PBEsol predicts that N₂NbZr (space group P6̄m2) has a lattice constant a of 3.041 Å, a lattice parameter c of 5.513 Å, a crystal density of 7.977 g cm⁻³, an average nearest-neighbor distance of 2.215 Å and a minimum interatomic distance of 2.197 Å. PBE predicts that OSZn₂ (space group P3m1) (remark: doubtful: it includes the strain energy of another functional's geometry) has an excess enthalpy over a mechanical mixture of P63mc ZnO and P63mc ZnS of 133.3 meV/atom. vdW-DF-C09 gives a neutral Ge monovacancy in GeSi₇ (space group R3) (supercell size: 32 atoms) an electronic density of states near the Fermi level (within about 0.4 eV) of 0.188 states/eV per atom. r2SCAN gives the (11-20) surface of NaCuAs (space group P63/mmc) (4.1 Å film) a workfunction of 4.76 eV. PET-OMat-S (machine-learned potential) gives a neutral Al monovacancy in AlGaIn₂N₄ (space group I4̄) (relative to the pure elements, supercell of 32 atoms) an energy of formation of 9.18 eV. PET-MAD-S 1.6+D3(BJ) (machine-learned potential) gives S₄Se₂W₃ (space group Cm) a G_VRH of 36.92 GPa, a VRH-averaged elastic modulus E of 91.61 GPa and a polycrystalline Poisson's ratio ν (Hill average) of 0.241. PBEsol predicts that MoN₂Ta (101̄0) (space group P3̄m1) (9.9 Å slab) has an average nearest-neighbor distance of 2.131 Å, a z_max − z_min of the slab's atomic positions of 8.715 Å and a minimum interatomic distance of 2.088 Å. optB88-vdW predicts that a substitutional W impurity at the Mo site in HfLi₂MoO₆ (space group R3) (1-in-4 replacement) (remark: doubtful: it includes the strain energy of another functional's geometry) has a substitution energy E_sub of -1.20 eV. optB88-vdW gives rocksalt NZr (001) (11.4 Å slab) an electronic density of states near the Fermi level (within about 0.2 eV) of 0.349 states/eV per atom. HSE06 predicts that sphalerite TeZn (110) (4.3 Å slab) has an ionisation energy of 5.84 eV. In the lab, it shows an ionisation energy of 5.76 eV ((110) face). PBEsol gives MnP-type IrSi (100) (space group Pnma) (11.1 Å slab) an electronic density of states near the Fermi level (within about 0.2 eV) of 0.613 states/eV per atom. LDA predicts that a neutral Ge-on-Tl antisite in TlGaGe2Te2 (space group R3m) (24-atom cell, from the pure elements) has an energy of formation of 0.10 eV. rVV10 predicts that r-BN (space group R3m) has a harmonic mean of the directional hole effective masses of 0.938 m_0. rev-vdW-DF2 predicts that a two-dimensional (2D) nanosheet of yellow ITl (2-layer) has a calculated direct band gap of 2.312 eV. Measurements on bulk ITl (Cmcm) find a band gap of 2.8 eV. PBEsol predicts that a neutral O monovacancy in cubic O₃SrTi (supercell size: 40 atoms) (remark: doubtful: the moment doesn't fit the electron count, so bands are partly filled on this k-mesh) has a net μ_spin per cell of 1.123 μ_B and a maximum local spin moment of 0.121 μ_B. PBEsol predicts that a neutral C vacancy (next to 1 Ge and 3 Si) in GeSiC2 (space group P3m1) (under -1% of biaxial strain in the (0001) plane, 32-atom cell, from the pure elements) has an energy of formation of 3.54 eV.